* ScNaTe2 (space group P-3m1): DFT (r2SCAN) hole eff. mass (directional harmonic avg.) 0.297 m₀
* sphalerite zinc telluride: GW (G0W0 from r²SCAN) calculated Eg^dir 2.436 eV [expt.: band gap 2.25 eV (zinc blende)]
* CSi2Ge3 (space group Imm2): DFT (r2SCAN) D(E) averaged from about 0.2 eV below to about 0.2 eV above EF 0.025 states/eV per atom
* Bi2Sn2STe4 (space group R3m), on the lattice of Ge2Bi2STe4: r²SCAN+rVV10 average nearest-neighbor distance ⟨dNN⟩ 2.937 angstrom, average distance from the Sn site to its 3 nearest neighbors 2.803 angstrom
* GaKPH (space group P3m1): SOGGA11-X calculated Eg^dir 4.570 eV
* LuAsO4 (space group I41/a): DFT (r2SCAN) average volume per atom 11.2 Å³ per atom [expt.: LuAsO4 (I41/amd): volume 12.53 Å³/atom (diffraction)]
* Li2CaPbBr6 (space group R3): MACE-MPA-0 (machine-learned potential) formation energy from the elements -1.65 eV per atom
* rhombohedral KNbO3 (space group R3m), +1.5% shear strain between [11-20] and [1-100]: r²SCAN+D3(BJ)-ATM static dielectric constant 38.5 [expt.: unstrained KNbO3 (perovskite, Amm2): static permittivity 700 (298 K)]
* AgTi2 (space group I4/mmm), +2% uniaxial strain along [100]: rSCAN D(E) averaged from about 0.2 eV below to about 0.2 eV above EF 0.536 states/eV per atom, average vF 3.901 10⁵ m/s, strain energy per atom 2.595 meV/atom, uniaxial normal stress (compression negative) 2.333 GPa
* RuPbTeO6 (space group P312), -1% biaxial strain in the (0001) plane: SOGGA magnetic moment 0.22 Bohr magnetons per atom
* BeLiSb (space group P6_3mc): DFT (r2SCAN) (remark: doubtful: two programs disagree under PBEsol) lattice contribution to the c-axis thermal conductivity at room temperature 10.75 W/m·K
* PtPdSi (space group F-43m): DFT-PBEsol minimum optical phonon frequency ω_min at the Γ point (imaginary modes negative) 181.1 cm^-1